Simulation summary

Formula  Symmetry  System  Method  Remark  Result  experiment
FeZrSi  #62  (001) surface plane, Zr termination above Si  r²SCAN  -  moment within spheres of topmost atoms (Fe) 2.67 μB  -
ordered In0.75Ga0.25N  #8  neutral In vacancy defect, site 2a at 0.24 0 0.91, In-rich  r²SCAN  -  formation energy 4.57 eV  -
sphalerite ZnSe  -  vacancy-vacancy pair (Vac_Zn–Vac_Se)  HSE  the host may rearrange around v_Se–v_Zn(+2); the host may rearrange around v_Zn(+1)  binding energy (positive if they attract) (Fermi level at the valence band's top) 0.93 eV  -
GeIrSe  #4  substitutional Cl on the Se site, site 2a at 0.34 0.26 0.94  r2SCAN with HSE06 band edges  -  zero phonon line (hole capture at charge 0) 0.74 eV; relaxation energy (hole capture at charge 0) 0.24 eV; mean phonon energy (hole capture at charge 0) 23 meV; lower bound on the Huang Rhys factor (hole capture at charge 0) 10.8; classical barrier to nonradiative capture (hole capture at charge 0) 0.26 eV; emission peak if radiative (hole capture at charge 0) 0.50 eV  -
Fe2BaSe3  #26  (010) surface plane, Se termination above Se and 2 Fe  r2SCAN+rVV10  -  filled surface states above valence top 0.45 eV; tensile surface stress averaged over directions -0.6 N/m  -
K2InCl5·H2O  Pnma  (100) surface, ending in Cl over O  r²SCAN  -  outer atoms move out from slab middle (Cl) -0.15 Å  -
GdAlO3  R-3c  (11-20) surface, ending in 2 O over O, from the bulk band edges  r²SCAN  -  electron affinity 2.51 eV  -
β-Ga2O3  #12  (100) surface plane, O termination above GaO, from the bulk band edges  r²SCAN  -  electron affinity 4.27 eV  electron affinity 4 eV (single crystal, (100) face, photoemission spectroscopy)